Calculated properties

Mn5FeGe2 (space group Amm2), +3% shear strain between [100] and [010] by GGA-PBEsol => density of states within about 0.2 eV of the Fermi level 0.831 states/eV per atom, spin polarisation near the Fermi level 22.93 %, largest spin moment on one atom 1.610 μB, energy relative to the unstrained cell 2.469 meV/atom, shear stress 2.256 GPa
tetragonal ordered K0.5Rb0.5H (space group P4/mmm) by WC+SOC => hole mass (harmonic mean over directions) 0.444 m_e
MgCdS2 (space group R3m) by GGA-PBEsol => lowest optical phonon at the zone centre (negative if imaginary) 58.11 cm⁻¹
hexagonal Re1 Sn1 Te4 (space group P-6m2), under an applied pressure of 3 GPa by rVV10 (remark: doubtful) => density of states at the Fermi level 0.741 states/eV per atom
β-quartz GeO2 (space group P6222), at 4 GPa by GGA-PBEsol => electron effective mass 0.40 m_e
AlNbTe4 (space group I222) by r²SCAN => computed band gap 0.63 eV
hexagonal Cu1 In1 Sn2 (space group P-6m2) by r2SCAN+rVV10 => computed band gap 0.00 eV
KNbO3 (space group P4mm), +1% uniaxial strain along [100] by GGA-PBEsol => volume 12.9 Å³/atom [lab value: unstrained KNbO3 (P4mm): volume = 12.98 Å³/atom (diffraction)]
S2 Se2 Sn1 Zr1, atomically thin sheet by GGA-PBEsol => formation energy -0.83 eV/atom
tetragonal Ag2 Hf2 O5 (space group P4/mmm) by GGA-PBE (remark: doubtful) => density of states within about 0.2 eV of the Fermi level 0.055 states/eV per atom
Ti2Ru4IrAl3 (space group P4mm) by GGA-PBEsol => formation energy -0.79 eV/atom
BaPbHf2O6 (space group Pmm2) by revPBE (remark: doubtful: it includes the strain energy of another functional's geometry) => formation energy -2.72 eV/atom
rhombohedral C2 Si1 Ti1 (space group R3m), (0001)-plane biaxial strain: +2% by r²SCAN => volume 12.1 Å³/atom
rhombohedral Ge1 Sb2 Te4 (space group R-3m) by r²SCAN => volume 29.9 Å³/atom
orthorhombic Mo3 Ta2 V3 (space group Pmm2) by DFT-LDA => density of states within about 0.2 eV of the Fermi level 1.043 states/eV per atom
trigonal ordered Hg0.5Zn0.5S (space group P3m1), -3.6% (0001) biaxial strain, out-of-plane dimension fixed by DFT-LDA => lowest optical phonon at the zone centre (negative if imaginary) 17.71 cm⁻¹
Ca1 H2 O2, atomically thin sheet by r²SCAN => electron affinity 0.76 eV
Co2NiSi6 (space group P-3m1) by GGA-PBE => formation energy -0.46 eV/atom
FeCoGa2 (space group P21) by DFT-LDA => magnetic moment 0.53 μB/atom
rhombohedral ordered MnZr0.5Ti0.5O3 (space group R3), (0001)-plane biaxial strain: +2.4% by mBJ (remark: not the ground state) => magnetic moment 1.00 μB/atom
orthorhombic Cu1 F4 Sc1 (space group Cmmm), under an applied pressure of 1 GPa by GGA-PBEsol => computed smallest direct gap 0.907 eV
MnFe2Ni9 (space group P4/mmm) by DFT-LDA => volume 10.3 Å³/atom
monoclinic ordered Ga0.5Al0.5P0.75As0.25 (space group Cm), +1% uniaxial strain parallel to [001] by HSE06@PBE => computed band gap 1.89 eV
tetragonal Ag1 Br3 Cu2 (space group I-4m2) by PET-OMat-S (machine-learned potential) => shear modulus (Hill average) 8.27 GPa, Young's modulus (Hill average) 23.16 GPa, elastic constant C11 51.96 GPa, elastic constant C12 25.17 GPa, elastic constant C13 36.69 GPa, elastic constant C33 48.71 GPa
monoclinic C3 Hf1 N3 Ti5 (space group Pm), under +3% shear between [001] and [010] by PET-OMat-S (machine-learned potential) => energy relative to the unstrained cell 5.126 meV/atom, shear stress 5.341 GPa
trigonal C1 Cr1 Ta1 W1 (space group P-3m1), 17% unlike-species pairs, P-3m1 ordering by WC (remark: doubtful: it includes the strain energy of another functional's geometry) => energy relative to the P-3m1 order with 0% unlike pairs -5.417 meV/atom
monoclinic Al1 Ga2 O6 Sc1 (space group Cm), (100)-plane biaxial strain: +1.5% by GGA-PBE => longest distance from Ga to its first shell of neighbours 1.985 Å, strain normal to the (100) plane -0.901 %
orthorhombic ordered W0.25Mo0.75 (space group Cmmm), -4.5% uniaxial strain parallel to [010] by GGA-PBEsol => lattice constant a 3.184 Å, lattice constant b 4.237 Å, lattice constant c 9.027 Å, density 12.86 g/cm³, mean distance to the nearest neighbour 2.650 Å, shortest distance from W to its first shell of neighbours 2.650 Å
calcite CaCO3 (space group R-3c), +1.6% (0001) biaxial strain, out-of-plane dimension fixed by r²SCAN => mean distance to the nearest neighbour 1.515 Å, shortest distance from O to its first shell of neighbours 1.294 Å, longest distance from O to its first shell of neighbours 1.294 Å
ordered Mg0.5Zn0.5Cl2, atomically thin sheet by GGA-PBEsol => ionization potential 7.95 eV
hexagonal ordered Hf0.5Zr0.5Ni3 (space group P-6m2), +1% uniaxial strain parallel to [11-20] by GGA-PBE => density of states within about 0.2 eV of the Fermi level 0.267 states/eV per atom, energy relative to the unstrained cell 0.781 meV/atom
cubic Al4 Ba1 Hf1 (space group F-43m), (111)-plane biaxial strain: +1% by MACE-MPA-0 (machine-learned potential) => volume 21.0 Å³/atom